DFT-PBE predicts that CoNi2RhAl4 in Pmmm has an E_f of -0.73 eV atom⁻¹.

DFT-PBE gives wolframite-type TaScO4 in P2/c, No. 13 an atomic volume of 11.9 Å³ per atom.

DFT-PBEsol predicts that NiCoNa2O4 in P-3m1, No. 164 (+1.6% biaxial strain parallel to (0001), zero out-of-plane strain) has a calculated band-gap energy of 0.00 eV.

DFT-PBE predicts that FePd in Pm-3m, No. 221 (lattice parameters set to CoFe values) has a mean distance to the closest neighbouring atom of 2.462 angstrom and a Pd-site bond length averaged over the 8 nearest neighbours of 2.462 angstrom.

PET-OMat-S (machine-learned potential) predicts that AlScBN3 in P3m1, No. 156 has an atomic volume of 10.4 Å³ per atom.

GFN1-xTB (tight binding) predicts that hexagonal GaP (remark: without LO-TO splitting) has an ω_max(Γ) of 314 cm-1. In the lab, GaP (zinc blende, F-43m) shows a highest zone-centre phonon of 367 cm⁻¹ (Raman spectroscopy).

GFN1-xTB (tight binding) predicts that wurtzite GaN in P63mc has a lowest q = 0 optical phonon frequency ν_opt (minus sign if imaginary) of 97.20 cm-1.

MACE-MPA-0 (machine-learned potential) gives Cd3Ga2O6 in R3m a second-order elastic constant C44 of 17.91 GPa.

DFT (LDA) predicts that VW4N5 in I4/m, No. 87 has a mean density of states in a window of roughly ±0.2 eV centred on EF of 0.564 states/eV per atom, a spin polarisation of the electronic states near the Fermi level of 54.79 % and a highest spin moment of any atom of 1.637 Bohr magnetons.

DFT-PBEsol gives Mg3ZnSe4 in R-3m a cell parameter a of 3.823 angstrom, a unit-cell parameter c of 37.45 angstrom, a theoretical density of 4.772 g/cc, a mean distance to the closest neighbouring atom of 2.692 angstrom, a shortest Zn–X distance (X in the first shell) of 2.657 angstrom and a maximum distance from Zn to its first-shell neighbors of 2.657 angstrom.

r2SCAN+D3(BJ) gives Sn4S3Se4Te in P3m1, No. 156 an atomic volume of 25.7 Å³ per atom.

DFT-r2SCAN predicts that AlBNAs in P3m1, No. 156 has a cell parameter a of 3.246 angstrom, a unit-cell parameter c of 5.419 angstrom, a theoretical density of 4.256 g/cc and a mean distance to the closest neighbouring atom of 1.797 angstrom.

DFT-PBEsol gives NdOBr in P4/nmm, No. 129 (remark: not the ground state) a cell parameter a of 3.978 angstrom, a unit-cell parameter c of 7.415 angstrom, a theoretical density of 6.798 g/cc and a mean distance to the closest neighbouring atom of 2.595 angstrom. When it is measured, a = 4.024, c = 7.579 Å (PbFCl type).

PBE+D3(BJ) predicts that Bi2Te in P4/nmm, No. 129 has a cell parameter a of 3.904 angstrom, a unit-cell parameter c of 11.81 angstrom, a theoretical density of 10.07 g/cc, a mean distance to the closest neighbouring atom of 3.227 angstrom, a shortest Te–X distance (X in the first shell) of 3.188 angstrom and a maximum distance from Te to its first-shell neighbors of 3.188 angstrom.

CHGNet 0.3.0 (machine-learned potential) gives AlNb3C2 in P6_3/mmc, No. 194 (+2% biaxial strain parallel to (0001), zero out-of-plane strain) a total energy per atom referenced to zero strain of 11.40 meV per atom and an average in-plane stress (tensile positive) of 6.031 GPa.

DFT-PBEsol predicts that Al7CuCo4Rh2 in Amm2, No. 38 (+3.6% shear deformation between [100] and [010]) has a mean density of states in a window of roughly ±0.4 eV centred on EF of 0.443 states/eV per atom and a total energy per atom referenced to zero strain of 6.579 meV per atom.